DFT results

## α-SnSe [Pnma]
PET-MAD (a learned potential that was trained on r²SCAN), at its own relaxed structure and not DFT's results
average volume per atom: 28.1 Å3/atom
expt.: SnSe (Fm-3m): volume = 27.27 Å³/atom (diffraction)

## Mg3Sb2 [P-3m1]
r2SCAN results
average volume per atom: 26.1 Å3/atom
expt.: volume = 26.18 Å³/atom (diffraction)

## CsNO3-II
vdW-DF-cx results
average volume per atom: 17.5 Å3/atom
expt.: volume = 18.00 Å³/atom (diffraction)

## Ta4AlC3 [P63/mmc]
vdW-DF3-opt2 results
average volume per atom: 12.8 Å3/atom
expt.: volume = 12.64 Å³/atom (293 K, diffraction)

## HgCdSBr [Cmmm]
r²SCAN+D3 results
average volume per atom: 26.9 Å3/atom

## α-LiBO2
rVV10 results
average volume per atom: 9.3 Å3/atom
expt.: volume = 9.26 Å³/atom (diffraction)

## β-RuP4
revTPSS results
average volume per atom: 15.4 Å3/atom
expt.: volume = 15.44 Å³/atom (diffraction)

## uraninite (UO2)
revPBE results
average volume per atom: 13.5 Å3/atom
expt.: volume = 13.63 Å³/atom (diffraction)